Nb5 Te4 W1 (Cmmm)
functional: r²SCAN+rVV10
volume: 22 Å³ per atom

Hf4O5 (I4/m)
functional: r2SCAN meta-GGA
volume: 12 Å³ per atom

tetragonal double perovskite Sr₂GaSbO₆
functional: r²SCAN+rVV10
volume: 12 Å³ per atom

As4 Cd2 Ge1 (Pnma)
functional: r2SCAN meta-GGA
volume: 25 Å³ per atom
observed: volume = 24.12 Å³/atom (diffraction)

Ba1 Se1 Sn4 Y4 (Pmmn), spin-unpolarized
functional: r²SCAN+rVV10
volume: 29 Å³ per atom

Ir1 Pt2 Sb3 Sc2 Zr1 (Imm2)
functional: HSE06 hybrid DFT
volume: 21 Å³ per atom

Ba3 Cu1 K1 Te4 (R3m)
functional: r²SCANh
volume: 39 Å³ per atom

Ag2 Ra1 S4 Si1 (Ama2)
functional: HSE06 hybrid DFT
volume: 24 Å³ per atom

As1 Fe2 Ni1 Te2 (P6₃/mmc)
functional: r2SCAN meta-GGA
volume: 18 Å³ per atom

Ba9 C48 Zn8 (P6̄m2)
functional: r²SCAN+rVV10
volume: 15 Å³ per atom

C1 N1 Ti2 (Pmma)
functional: r2SCAN meta-GGA
volume: 10 Å³ per atom

Pd1 S1 Si1 (Pca2₁)
functional: r²SCAN+rVV10
volume: 16 Å³ per atom

Ba1 Mg2 P2 (Pnma)
functional: HSE06 hybrid DFT
volume: 24 Å³ per atom

Bi1 Gd1 O3 (P2₁/m)
functional: r2SCAN meta-GGA
volume: 16 Å³ per atom

Cd1 P16 Zn7 (Pc)
functional: r²SCAN+rVV10
volume: 20 Å³ per atom

Cd1 Mg2 Se2 Te1 (Imm2)
functional: r2SCAN meta-GGA
volume: 29 Å³ per atom

Bi1 Cs1 O2 (C2/c)
functional: r²SCAN+rVV10
volume: 23 Å³ per atom

Er3 Si2 Zn6 (R3̄m)
functional: r2SCAN meta-GGA
volume: 18 Å³ per atom

BiCuI4 (P4122)
functional: r²SCAN+rVV10
volume: 37 Å³ per atom

Ag15 Au1 Hg3 In5 (P3̄m1)
functional: r2SCAN meta-GGA
volume: 19 Å³ per atom

As1 Ge15 Ir1 O48 Sn7 (P1)
functional: r2SCAN meta-GGA
volume: 13 Å³ per atom

Cu3 Sb2 Te3 (Pmmn)
functional: r2SCAN meta-GGA
volume: 27 Å³ per atom

Mg10 Ni3 Pt27 (I4/m)
functional: r2SCAN meta-GGA
volume: 15 Å³ per atom

N8 Ti4 Zr3 (R3̄m)
functional: r2SCAN meta-GGA
volume: 11 Å³ per atom

Al1 Cs1 Ge1 O4 (P2₁)
functional: r²SCAN0
volume: 17 Å³ per atom

Cd2 Hf3 N2 (P6₃/mmc)
functional: r2SCAN meta-GGA
volume: 16 Å³ per atom

Al1 Fe2 Os2 Sb1 Ti2 (P4̄m2)
functional: r2SCAN meta-GGA
volume: 14 Å³ per atom

BaBiO3 (P-1)
functional: GGA-PBEsol
volume: 17 Å³ per atom
observed: BaBiO3 (C2/m): volume = 16.42 Å³/atom (diffraction)

Bi4 Ge5 O18 Pb1 (P1)
functional: r²SCANh
volume: 15 Å³ per atom

O1 Sc5 (C2/c)
functional: r2SCAN meta-GGA
volume: 20 Å³ per atom

C3 Hf2 Hg2 Zr2 (P3̄m1)
functional: r2SCAN meta-GGA
volume: 16 Å³ per atom

N4 Sn2 Zr1 (P4₁22)
functional: r²SCAN+rVV10
volume: 13 Å³ per atom